{"formula": "Ca10Ge16B6O51", "sg": "Pba2", "case": "on the r2SCAN structure", "xc": "LAK", "computed band gap [eV]": 3.93}
{"formula": "chalcopyrite GeP2Zn", "sg": "#122", "observed": "band gap = 2.2 eV", "xc": "DFT-PBEsol", "computed band gap [eV]": 1.07}
{"formula": "InP2Se6Tl", "sg": "#2", "xc": "DFT-HSE06", "remark": "it relaxed far from the starting structure", "computed band gap [eV]": 2.41}
{"formula": "CCs2O3", "sg": "#14", "xc": "B3LYP", "remark": "it relaxed far from the starting structure", "computed band gap [eV]": 4.84}
{"formula": "Co3O4", "sg": "Fd-3m", "xc": "r2SCAN+rVV10", "computed band gap [eV]": 1.26}
{"formula": "CuLaOSe", "sg": "#129", "case": "with r2SCAN cell and atomic positions", "observed": "band gap = 2.8 eV (powder, diffuse reflectance absorption edge)", "xc": "DFT-HSE06", "computed band gap [eV]": 2.70}
{"formula": "monoclinic ClKO3", "observed": "band gap = 8.0 eV (reflection and photoemission yield spectra)", "xc": "LAK", "computed band gap [eV]": 6.00}
{"formula": "LuNaS2", "sg": "#166", "xc": "DFT-HSE06", "computed band gap [eV]": 3.30}
{"formula": "H3LiO6Se2", "sg": "#7", "case": "with r2SCAN cell and atomic positions", "observed": "optical gap = 4.9 eV (single crystal, 293 K, optical absorption edge)", "xc": "G0W0@r2SCAN", "computed band gap [eV]": 7.28}
{"formula": "rock-salt PbTe", "observed": "band gap = 0.29 eV (bulk)", "xc": "r2SCAN0", "computed band gap [eV]": 1.93}
{"formula": "CdCs2Ge3S8", "sg": "#19", "observed": "band gap = 3.38 eV (orthorhombic)", "xc": "BEEF-vdW", "computed band gap [eV]": 2.32}
{"formula": "Cu3LiS4Ti", "sg": "#215", "case": "with r2SCAN cell and atomic positions", "observed": "band gap = 2.23 eV (powder, diffuse reflectance)", "xc": "r2SCAN0", "computed band gap [eV]": 3.44}
{"formula": "SrFe12O19", "sg": "P63/mmc", "observed": "smallest direct gap = 1.7 eV", "xc": "r2SCAN0", "computed band gap [eV]": 4.10}
{"formula": "KPb2Cl5", "sg": "P21/c", "case": "on the r2SCAN+rVV10 structure", "observed": "band gap = 4.79 eV (monoclinic)", "xc": "B3LYP", "computed band gap [eV]": 5.00}
{"formula": "As2K3S8Sm", "sg": "#15", "case": "structure from r2SCAN with the rVV10 vdW correction", "observed": "band gap = 2.2 eV (UV/vis/NIR spectroscopy)", "xc": "B3LYP", "remark": "4f levels left out", "computed band gap [eV]": 3.07}
{"formula": "orthorhombic InO4V", "case": "with r2SCAN cell and atomic positions", "xc": "DD-r2SCANH with spin-orbit coupling", "computed band gap [eV]": 5.88}